EuBi2O4Cl (P4/mmm): theory against experiment

Lattice constant c. In the lab it is 8.933 Å (diffraction). Calculations give 9.154 Å with GGA-PBE and 8.9 Å with GGA-PBEsol.

Volume. In the lab it is 16.82 Å³/atom (diffraction). Calculations give 16.77 Å³/atom with r2SCAN+rVV10, 17.09 Å³/atom with r²SCAN, 17.83 Å³/atom with MACE-MPA-0 (machine-learned potential) and 17.67 Å³/atom with GGA-PBE.

Lattice constant a. Experiment gives 3.881 Å (diffraction). Calculations give 3.929 Å with GGA-PBE and 3.872 Å with GGA-PBEsol.